Simulation summary

Q: What does DFT (LDA) give for HfO₂ [P4₂/nmc, tetragonal] (under biaxial strain of +1.5% in the (001) plane)?
A: The one-third of the trace of the high-frequency dielectric tensor is 5.035.
In experiments on unstrained HfO2 (phase not stated), the electronic permittivity is 4 (from refractive index squared).

Task: estimate the DFT (LDA) result for orthorhombic perovskite BaTiO₃.
Answer: one-third of the trace of the high-frequency dielectric tensor 6.133 and zero-frequency electronic refractive index (directional average) 2.477
In the lab, BaTiO3 (Amm2) shows a refractive index of 2.395 (orthorhombic, at 589 nm, least principal value). In the lab, BaTiO3 (P4mm) shows an electronic permittivity of 5.8 (square of refractive index).

Task: estimate the DFT (PBEsol) result for ordered AlAs₀.₅Sb₀.₅ [Pmn2₁, orthorhombic] ([010] axis strained by -4.5%, remaining dimensions unchanged) (remark: doubtful).
Answer: one-third of the trace of the high-frequency dielectric tensor 10.94 and zero-frequency electronic refractive index (directional average) 3.307

Task: estimate the DFT (PBE) result for AgI [F-43m].
Answer: one-third of the trace of the high-frequency dielectric tensor 5.087
Measurements on it find an electronic permittivity of 4.72 (zinc blende).

Task: estimate the DFT (PBEsol) result for ordered AlP₀.₂₅As₀.₇₅ [Pmm2, orthorhombic] (under biaxial strain of +2% in the (001) plane) (remark: doubtful).
Answer: one-third of the trace of the high-frequency dielectric tensor 9.361 and zero-frequency electronic refractive index (directional average) 3.060

Task: estimate the DFT (PBEsol) result for hexagonal GaP (remark: doubtful).
Answer: one-third of the trace of the high-frequency dielectric tensor 10.37 and zero-frequency electronic refractive index (directional average) 3.220
When GaP (F-43m) is measured, the electronic permittivity is 9.04 (300 K) and the refractive index is 3.31 (visible).

Q: What does PBE+D3(BJ) give for wurtzite AlN [P63mc]?
A: The one-third of the trace of the high-frequency dielectric tensor is 4.505, the zero-frequency electronic refractive index (directional average) is 2.123 and the birefringence (ne − no) is 0.052.
Experiment gives it an electronic permittivity of 4.6 and a refractive index of 2.15 (at 413.3 nm).

Task: estimate the DFT (PBE) result for ordered Cd₀.₂₅Hg₀.₂₅Zn₀.₅S [Cm, monoclinic] (remark: doubtful).
Answer: one-third of the trace of the high-frequency dielectric tensor 6.960 and zero-frequency electronic refractive index (directional average) 2.638

Q: What does r2SCAN+D4 give for AlPO₄ [I4̄, tetragonal]?
A: The one-third of the trace of the high-frequency dielectric tensor is 2.093, the zero-frequency electronic refractive index (directional average) is 1.447 and the birefringence (ne − no) is 0.003.
In experiments on AlPO4 (P3221), the electronic permittivity is 2.32 (in the basal plane, optical value quoted from Weber's handbook). In experiments on AlPO4 (berlinite, P3121), the refractive index is 1.524 (at 589 nm).

Q: What does DFT (PBE) give for LiNiO₆I [P312, trigonal] (remark: doubtful)?
A: The one-third of the trace of the high-frequency dielectric tensor is 6.405.

Q: What does DFT (PBE) give for zincblende ZnO (remark: doubtful)?
A: The one-third of the trace of the high-frequency dielectric tensor is 6.310.
In experiments on ZnO (P63mc), the electronic permittivity is 3.7 (optical frequencies).

Task: estimate the PBE+D3(BJ) result for Al2PBr [R3m] (remark: doubtful).
Answer: one-third of the trace of the high-frequency dielectric tensor 9.202 and zero-frequency electronic refractive index (directional average) 3.034

Task: estimate the DFT (PBEsol) result for anatase TiO₂ [I4₁/amd, tetragonal].
Answer: one-third of the trace of the high-frequency dielectric tensor 6.726, zero-frequency electronic refractive index (directional average) 2.594 and birefringence (ne − no) -0.107
As measured, it has an electronic permittivity of 6.25 (anatase, at 600 nm), a refractive index of 2.5612 (anatase, at 589.3 nm) and a size of the birefringence of 0.073 (anatase, at 589 nm, uniaxial negative).

Task: estimate the PBE+D3(BJ) result for WMoSe4 [P-6m2] (+1.6% biaxial strain in the (0001) plane, other dimensions held) (remark: doubtful).
Answer: one-third of the trace of the high-frequency dielectric tensor 13.72 and zero-frequency electronic refractive index (directional average) 3.705

Q: What does DFT (PBEsol) give for Cs2Cd2Br3Cl3 [R-3m] (remark: doubtful)?
A: The one-third of the trace of the high-frequency dielectric tensor is 4.021 and the zero-frequency electronic refractive index (directional average) is 2.005.

Q: What does DFT (PBEsol) give for In₂AlP₃ [Imm2, orthorhombic] (remark: doubtful)?
A: The one-third of the trace of the high-frequency dielectric tensor is 10.05 and the zero-frequency electronic refractive index (directional average) is 3.170.

Q: What does DFT (PBE) give for beta-TeO₃ (remark: doubtful)?
A: The one-third of the trace of the high-frequency dielectric tensor is 5.497 and the zero-frequency electronic refractive index (directional average) is 2.345.

Q: What does DFT (PBEsol) give for wurtzite AlSb [P63mc] (remark: doubtful)?
A: The one-third of the trace of the high-frequency dielectric tensor is 11.70 and the zero-frequency electronic refractive index (directional average) is 3.421.
In experiments on AlSb (F-43m), the electronic permittivity is 10.2 (optical dielectric constant). In experiments on AlSb (zincblende, F-43m), the refractive index is 3.4 (300 K).

Q: What does PBE+D3(BJ) give for 2H-WSe₂ [P6₃/mmc, hexagonal] (under biaxial strain of +2.4% in the (0001) plane) (remark: doubtful)?
A: The one-third of the trace of the high-frequency dielectric tensor is 13.35 and the zero-frequency electronic refractive index (directional average) is 3.653.
In the lab, unstrained WSe2 (P63/mmc) shows a refractive index of 4.5.

Q: What does DFT (PBE) give for LiSbS₃ [R3c, rhombohedral] (remark: doubtful)?
A: The one-third of the trace of the high-frequency dielectric tensor is 14.76 and the zero-frequency electronic refractive index (directional average) is 3.842.

Task: estimate the DFT (PBEsol) result for NaCl-type AgCl.
Answer: one-third of the trace of the high-frequency dielectric tensor 5.471, zero-frequency electronic refractive index (directional average) 2.339 and birefringence (ne − no) 0.000
Experiment gives it an electronic permittivity of 4.2 (rocksalt) and a refractive index of 2.071 (at 589.3 nm).

Q: What does DFT (PBE) give for tausonite (SrTiO₃) (at a pressure of 1.5 GPa)?
A: The one-third of the trace of the high-frequency dielectric tensor is 6.202, the zero-frequency electronic refractive index (directional average) is 2.490 and the birefringence (ne − no) is 0.000.
Experimentally, SrTiO3 (Pm-3m) at ambient pressure has an electronic permittivity of 6.1 (from refractive index squared) and a refractive index of 2.41 (visible light). Experimentally, SrTiO3 (phase not stated) at ambient pressure has a size of the birefringence of 0.001 (single crystal, 99% 18O-substituted, ferroelectric, approximate low-temperature maximum, zero field, rotating analyzer).

Task: estimate the PBE+D3(BJ) result for PbFCl-type LaOI.
Answer: one-third of the trace of the high-frequency dielectric tensor 4.244, zero-frequency electronic refractive index (directional average) 2.060 and birefringence (ne − no) -0.264

Task: estimate the PW91 result for wurtzite BN (under biaxial strain of +1.5% in the (101̄0) plane, other dimensions fixed).
Answer: one-third of the trace of the high-frequency dielectric tensor 4.624 and zero-frequency electronic refractive index (directional average) 2.150
As measured, unstrained BN (zincblende, F-43m) has an electronic permittivity of 4.5 and a refractive index of 2.117 (nominally at 540-590 nm).